We ran MS2 on PtCuPTe2 (Cmc21) and found that its DOS within ~0.2 eV of EF is 0.218 states/eV per atom. When Hf4SnBN4 (I4/m, no. 87) is calculated with SCAN+rVV10, the DOS within ~0.2 eV of EF is 0.253 states/eV per atom. We ran rVV10 on MnGa4 (Im-3m) (+4.5% shear strain between [110] and [001]) (remark: not the ground state) and found that its DOS within ~0.2 eV of EF is 0.421 states/eV per atom, its spin polarisation near the Fermi level is 49.92 %, its largest on-site spin moment is 0.676 μB, its strain energy per atom is 7.022 meV atom⁻¹ and its shearing stress is 2.818 GPa. In experiments on MnGa4 (Im-3m), the ordered moment is 0.8 μB (for Mn, at 1.5 K, by neutron powder diffraction, on a polycrystal). When RbGeTe2 (I4/mcm, no. 140) is calculated with HSE, the DOS within ~0.2 eV of EF is 0.240 states/eV per atom. We ran r²SCAN on Zr8W (I4/mmm, no. 139) (+1% biaxial strain in the (001) plane, other dimensions held) and found that its DOS within ~0.2 eV of EF is 1.542 states/eV per atom, its strain energy per atom is 2.655 meV atom⁻¹ and its half-trace of the in-plane stress tensor (compression negative) is 1.846 GPa. When Au2InGaTe4 (I-42m, no. 121) is calculated with TM, the DOS within ~0.2 eV of EF is 0.057 states/eV per atom. We ran DFT-LDA on Zr3Ti3Sn2Ga (P-62m, no. 189) and found that its DOS within ~0.2 eV of EF is 0.879 states/eV per atom. When ordered Ba0.5Sr0.5Si2 (P2/m, no. 10) is calculated with r²SCAN, the DOS within ~0.2 eV of EF is 0.192 states/eV per atom. When tetragonal Mn3Ga is calculated with AM05 (remark: not the ground state), the DOS within ~0.2 eV of EF is 1.117 states/eV per atom, the Fermi velocity averaged over the Fermi surface is 1.924 10⁵ m/s, the spin polarisation near the Fermi level is 36.61 % and the largest on-site spin moment is 1.951 μB. Experimentally, it has an ordered moment of 2 μB (powder, for Mn, neutron diffraction). We ran r2SCAN+rVV10 on ZrNiZnSi2 (I-4m2, no. 119) and found that its DOS within ~0.2 eV of EF is 0.253 states/eV per atom. When FePtB2 (Amm2) (on the lattice of FeCoB2) is calculated with r2SCAN+rVV10, the DOS within ~0.2 eV of EF is 0.245 states/eV per atom, the Fermi velocity averaged over the Fermi surface is 5.270 10⁵ m/s, the spin polarisation near the Fermi level is 18.21 % and the largest on-site spin moment is 1.182 μB. We ran GGA-PBEsol on TaNb2W3Al2 (C2, no. 5) (on the lattice of TaMo2W3Al2) and found that its DOS within ~0.2 eV of EF is 0.910 states/eV per atom.